DFT results

According to PBEsol, Cd<sub>6</sub>HfO<sub>8</sub> (Fm-3m) has a formation energy from the elements of -1.50 eV per atom.
According to PBEsol, Mg<sub>2</sub>CuGaSe<sub>4</sub> (I-42m) (+2.4% uniaxial deformation along [110], cell otherwise fixed) has a total energy per atom referenced to zero strain of 3.829 meV atom⁻¹ and a σ (uniaxial, tension positive) of 2.112 GPa.
According to SevenNet-0 (machine-learned potential), Ti<sub>3</sub>TaNi<sub>2</sub> (Fmm2) has an arithmetic mean of the Voigt and Reuss shear moduli of 33.66 GPa, an E<sub>VRH</sub> of 94.14 GPa, a ν (Hill average) of 0.398, a polycrystalline longitudinal sound velocity of 4.944 km/s, a shear sound speed (polycrystalline) of 2.033 km/s and a Debye temperature from elastic wave velocities of 277.6 K.
At the r2SCAN level, Sr<sub>2</sub>Sn (Fm-3m) shows a V/N of 42.8 Å³/atom. In experiments on Sr2Sn (Pnma), the volume is 37.95 Å³/atom (diffraction).
According to PET-OMat-S+D3(BJ) (machine-learned potential), germanium ditelluride (GeTe<sub>2</sub>) (Fdd2) (-3% (001) biaxial strain) has a total energy per atom referenced to zero strain of 6.611 meV atom⁻¹ and a mean biaxial stress (tension positive) of -1.012 GPa.
At the PET-MAD-S 1.6+D3(BJ) (machine-learned potential) level, body-centered cubic tellurium hexafluoride shows a V/N of 17.7 Å³/atom.
According to LDA, NaBaAgSnS<sub>4</sub> (I-4) (remark: doubtful: it includes the strain energy of another functional's geometry) has a formation energy from the elements of -1.05 eV per atom.
According to rev-vdW-DF2, Pt<sub>2</sub>PdB (Imma) has a density of states N(E) averaged over approximately E<sub>F</sub> ± 0.4 eV of 0.533 states/eV per atom.
According to HSE06, germanium carbide (GeC) (P6<sub>3</sub>mc) (lattice parameters set to SiC values) has a calculated E<sub>gap</sub> of 3.19 eV.
At the PBEsol level, HfNb<sub>2</sub>Ti<sub>3</sub>N<sub>6</sub> (P312) (remark: without LO-TO splitting) shows a highest-frequency Γ mode without LO–TO splitting of 589 cm^-1.
At the r2SCAN+SOC level, WPt (Pmma) shows a V/N of 15.2 Å³/atom.
At the PET-OMat-S (machine-learned potential) level, RbYIn<sub>2</sub>F<sub>6</sub> (R3) (under 6 GPa) (remark: without LO-TO splitting) shows a highest-frequency Γ mode without LO–TO splitting of 465 cm^-1.